Computed values

Compound, Symmetry, System, Method, Remark, Largest local magnetic moment (spin contribution) [μ_B], lab value
manganese thiochromite, No. 141, -, DFT (PBE), -, 4.044, "MnCr2S4 (Fd-3m): ordered moment 4.7 μB (for Mn, at 4.2 K, by neutron diffraction)"
chromium(III) sulfide, No. 148, -, DFT (PBE), -, 2.381, "ordered moment 1.36 μB (β, for Cr, 4.2 K, Cr II site)"
BiS₃Sb, -, "tin substitutional on bismuth in a sheet, 1 in 4", LAK, -, 0.268, -
CeNiAs (cerium nickel arsenide), No. 194, -, DFT (r2SCAN), -, 0.808, -
vanadium diselenide, No. 164, under +1.5% of biaxial strain in the (0001) plane, hybrid DFT (HSE06), -, 1.447, -
VBr3, R-3, "sheet, 1 layer", DFT (LDA), -, 1.819, -
chromium tantalate, No. 119, -, DFT (PBE), -, 2.804, -
CuCr₄AlTe₈ (copper chromium aluminum telluride), No. 119, -, AM05+U, "doubtful: the moment doesn't fit the electron count, so bands are partly filled on this k-mesh", 3.403, -